Computed values

compound  symmetry  case  theory  V_LDA [A^3/atom]  E_f (LDA) [eV/atom]  expt.
Li2GeO3 (lithium metagermanate)  Cmc21  compare: structure  LDA  10.09  -2.235  volume 10.66 Å³/atom (diffraction)